First-principles data

Compound, Symmetry, Case, Method, Remark, Result, experiment
BaPbHfZrO6, Pmmm, +1.5% biaxial strain in the (001) plane, DFT-PBEsol, -, E(ε) − E(0) 5.891 meV per atom; mean in-plane stress σ∥ (positive = tensile) 4.469 GPa, -
In4P3Cl3, P-1, (001)-plane biaxial strain: -1%, optB88-vdW, -, V/N 25.4 Å^3/atom, -
HgBe3S2Se2, Pmm2, (010)-plane biaxial strain: -1%, PET-OMAD-S (machine-learned potential), -, E(ε) − E(0) 1.707 meV per atom; mean in-plane stress σ∥ (positive = tensile) -1.554 GPa, -
MoSSe, -, 2D sheet, DFT-r2SCAN, doubtful, ionization potential 6.22 eV, -
NiAg, Cmmm, -, DFT-PBEsol, -, mass density 10.12 g/cm³; avg. NN distance rNN 2.600 angstrom; cell length a 2.815 angstrom; length of lattice vector b 4.443 angstrom; cell parameter along the c axis 4.371 angstrom; average Ni-site bond length (14 nearest neighbors) 2.787 angstrom, -
WSSe, P63mc, in the ReSSe lattice, DFT-PBE, -, calculated electronic band gap 0.88 eV, "WSSe (P3m1): optical gap = 1.9 eV (film, 1 layer, 0 K, photoluminescence)"
TiSiC2, P3m1, "+2% biaxial strain parallel to (0001), zero out-of-plane strain", DFT-PBEsol, -, average electron effective mass 0.88 m0, -
Pb3S2Te, Cmcm, -, PBE0, doubtful: it includes the strain energy of another functional's geometry, ΔE vs. I4/mmm order -5.585 meV per atom, -
ordered Mg0.5Zn0.5Se, P4/mmm, shear strain of +6.75% between the [110] and [001] directions, PET-OMAD-S (machine-learned potential), -, E(ε) − E(0) 10.03 meV per atom; shearing stress 2.535 GPa, -
PbZnO2, P4mm, "+2.4% uniaxial deformation along [110], cell otherwise fixed", mBJ, -, calculated electronic band gap 2.50 eV, -
Li2HCl, R-3m, +1% uniaxial strain along [1-100], rev-vdW-DF2, -, E(ε) − E(0) 0.161 meV per atom; uniaxial tensile stress (negative in compression) 0.391 GPa, -
ordered Sn0.2Si0.8C, P3m1, (0001)-plane biaxial strain: +1.6%, DFT-PBEsol, -, E(ε) − E(0) 8.777 meV per atom; mean in-plane stress σ∥ (positive = tensile) 7.568 GPa, -
KLaTi2O6, Amm2, under uniaxial strain of +2% in the [100] direction, DFT-PBEsol, doubtful, average electron effective mass 0.60 m0, -
SnSi2Ge3, P3m1, "-2.4% biaxial strain parallel to (11-20), zero out-of-plane strain", DFT-PBE, -, E(ε) − E(0) 14.28 meV per atom; mean in-plane stress σ∥ (positive = tensile) -3.938 GPa, -
MnRh, Pm-3m, -, MACE-MPA-0 (machine-learned potential), -, V/N 14.2 Å^3/atom, volume = 14.10 Å³/atom (diffraction)
CdGeO2Br2, Pmm2, -, PBE+D3(BJ), -, ΔEf -1.06 eV per atom, -